When LiGaS2 (Pna21) is measured, the volume is 20.01 Å³/atom (diffraction). BEEF-vdW gives LiGaS2 (I-42d) a cell volume per atom of 20.4 A^3/atom. DFT (PBEsol) predicts that Sc$_{2}$InAl$_{3}$N$_{6}$ (scandium indium aluminum nitride) (P$\bar{3}$m1) (+0.8% biaxial strain in the (0001) plane) has a cell volume per atom of 10.1 A^3/atom. GLLB-SC gives SrY$_{2}$F$_{8}$ (strontium yttrium fluoride) (C2/m) an electron band mass of 0.70 m0. PBEsol+DMFT gives the Hf-Nb-Ir-Zn compound HfNbIr$_{4}$Zn$_{2}$ (P4/mmm) a largest lasting magnetic moment of any d shell in the paramagnetic regime of 0.035 Bohr magnetons, a maximum equal-time d-shell moment of 1.662 Bohr magnetons and a mass enhancement m*/m of 1.012. DFT (PBEsol) gives Ni$_{2}$GaSi (nickel gallium silicide) (P6$_{3}$/mmc) a K$_{0}$ of 176 GPa. r2SCAN meta-GGA predicts that Ag$_{2}$ZnSiSe$_{4}$ (Pmn2$_{1}$) has a cell volume per atom of 24.1 A^3/atom. DFT (PBEsol) gives NaZn$_{2}$AlSe$_{3}$S (Cm) (remark: doubtful) a direction-averaged hole mass m$_{h}$ (harmonic mean) of 0.408 m0. Experiment gives Mg0.5Zn0.5O (alloy, P63mc) a band gap of 4.5 eV (film). HSEsol predicts that ordered Mg$_{0.5}$Zn$_{0.5}$O (C2/m) (-3% uniaxial strain along [010], other dimensions held) has a theoretical E$_{g}$^dir of 4.382 eV. MACE-MPA-0 (machine-learned potential) predicts that SnPb$_{5}$Si$_{4}$Ge$_{2}$ (Cm) has a cell volume per atom of 30.1 A^3/atom. vdW-DF3-opt1 gives the Pt-Au compound PtAu$_{2}$ (P$\bar{3}$m1) a minimum optical phonon frequency ω$_{min}$ at the Γ point (imaginary modes negative) of 53.65 cm-1. DFT-LDA gives Ir$_{2}$Si (iridium silicide) (P$\bar{6}$2m) (remark: without LO-TO splitting) a maximum zone-center phonon frequency (no LO-TO splitting) of 461 cm-1. r2SCAN+rVV10 gives AlIn$_{2}$GaO$_{6}$ (aluminum indium gallium oxide) (P$\bar{6}$m2) a theoretical band gap E$_{g}$ of 2.47 eV. r2SCAN meta-GGA predicts that PbZn$_{3}$SSe$_{3}$ (Cm) has a heat of formation of -0.71 eV per atom. r2SCAN-L predicts that the Cu-Pt-Cd compound Cu$_{3}$PtCd$_{8}$ (Pm$\bar{3}$m) has a cell volume per atom of 21.1 A^3/atom. MS1 gives the Sc-Nb-Zn compound Sc$_{2}$NbZn (P4/mmm) (remark: doubtful: it includes the strain energy of another functional's geometry) a heat of formation of -0.09 eV per atom. N12-SX gives InGaPSb (Pmn2$_{1}$) (on the lattice of InGaAsSb) a theoretical band gap E$_{g}$ of 0.00 eV.